Ru$_2$YCaSi$_2$ in P4mm, no. 99; r2SCAN; phonon-induced electrical resistivity parallel to the basal plane at 300 K: 36.21 μΩ cm; phonon-limited electrical resistivity ρ$_c$ at 300 K: 71.43 μΩ cm; electron-phonon coupling constant λ: 0.299; electron mean free path λ (300 K): 5.207 nm
Al$_2$Zn$_4$Ag in C2/m, no. 12; PBEsol (remark: doubtful); average DOS within approximately ±0.2 eV of the Fermi level: 0.338 states/eV per atom
YMg$_2$ in P6/mmm, no. 191; HISS (remark: without LO-TO splitting); highest-frequency Γ mode without LO–TO splitting: 251 cm⁻¹
CuNiIrBa in R3m, no. 160, +1.6% (0001) biaxial strain; PET-OMat-S (machine-learned potential) (remark: without LO-TO splitting); highest-frequency Γ mode without LO–TO splitting: 211 cm⁻¹
α-plumbous fluoride; r2SCAN; bulk elastic modulus: 55 GPa [expt.: bulk modulus = 47 GPa (cotunnite type, orthorhombic, high-pressure synchrotron powder XRD)]
ScYO2 in R-3m; MACE-MPA-0 (machine-learned potential); minimum optical phonon frequency ω$_{min}$ at the Γ point (imaginary modes negative): 92.35 cm⁻¹
Sc$_2$MnO in R3m, no. 160; SevenNet-l3i5 (machine-learned potential) (remark: doubtful: it relaxed to a cell whose proportions differ from the given one's by over 8%); polycrystalline shear modulus in the Voigt-Reuss-Hill approximation: 49.01 GPa; Young's modulus (Voigt–Reuss–Hill average): 134.3 GPa; elastic stiffness c11: 288.1 GPa; elastic stiffness c12: 176.2 GPa; elastic stiffness c13: 121.5 GPa; elastic stiffness c33: 195.3 GPa
brownmillerite-type In$_2$Sr$_2$O$_5$, +1.2% (100) biaxial strain; r2SCAN (remark: without LO-TO splitting); highest-frequency Γ mode without LO–TO splitting: 660 cm⁻¹
Al$_3$Sc$_2$Ge in R$\bar{3}$m, no. 166; r2SCAN; a-axis lattice constant: 5.310 Å; cell length c: 12.98 Å; ρ$_{calc}$: 3.826 g/cm3; mean nearest-neighbor separation: 2.799 Å
Cs2MoF5 in P4/mmm, +1.5% biaxial strain in the (001) plane; r2SCANh (remark: not the ground state); calculated bandgap: 3.07 eV
NbMg$_3$SbO$_8$ in R3m, no. 160; HSE06; energy of mixing ΔE$_{mix}$ (reference states: Mg$_3$Sb$_2$O$_8$ and Mg$_3$Nb$_2$O$_8$, both in space group R$\bar{3}$m): -0.977 meV per atom
barium metaniobate in C2/m, no. 12, uniaxial strain ε = -1.6% along [001]; evGW0@PBEsol; calculated minimum vertical band gap: 5.921 eV [expt.: unstrained BaNb2O6 (C2221): band gap = 3.77 eV (powder, diffuse reflectance)]
Hg3STe2 in C2; PBEsol; bulk elastic modulus: 23 GPa
Y3Ag3ZrTe8 in R-3m, on the lattice of Y3In3ZrTe8; B1WC; calculated minimum vertical band gap: 1.206 eV
CoCuS$_2$ in P2$_1$/m, no. 11; HSE06 (remark: doubtful); ΔE$_f$: -0.48 eV/atom
Ag$_8$Mn in I4/mmm, no. 139; r2SCAN (remark: not the ground state); average DOS within approximately ±0.2 eV of the Fermi level: 0.309 states/eV per atom; spin polarization P close to the Fermi level: -16.36 %; maximum atom-resolved spin moment: 4.496 μB